With DFT-PBE, we obtain for rhombohedral perovskite lanthanum gallium oxide a volume of 12.2 Å³ per atom. As measured, LaGaO3 (R-3c) has a volume of 11.91 Å³/atom (diffraction).
Calculations on ordered Ga0.5Al0.5As (No. 26) with DFT (r2SCAN) yield a hole mass (harmonic mean over directions) of 0.236 m_e.
Calculations on Sc2AgGeN4 (P-6m2) (+2.25% shear strain between [0001] and [11-20]) with DFT-PBEsol yield a mean distance to the nearest neighbour of 2.031 Å, a shortest distance from Ag to its first shell of neighbours of 2.073 Å and a longest distance from Ag to its first shell of neighbours of 2.074 Å.
Calculations on zinc-blende BP (F-43m) (+2.25% biaxial strain in the (001) plane) with DFT (LDA) yield a mean electronic relative permittivity of 9.230. Experiment gives unstrained BP (zinc-blende, F-43m) an electronic permittivity of 8.2.
With DFT-PBEsol, we obtain for CaMn2Sb2 (No. 164) (-2.4% biaxial strain parallel to (0001)) a magnetic moment of 0.00 μB per atom.
With SevenNet-l3i5 (machine-learned potential), we obtain for yttrium orthoniobate (YNbO4) (No. 115) a lowest optical phonon at the zone centre (negative if imaginary) of -203.5 cm⁻¹.
With GFN1-xTB (tight binding), we obtain for AsGa4P2Sb (No. 8) a volume of 24.3 Å³ per atom.
With DFT (LDA), we obtain for 2H delafossite copper indium oxide an electron effective mass of 0.49 electron masses.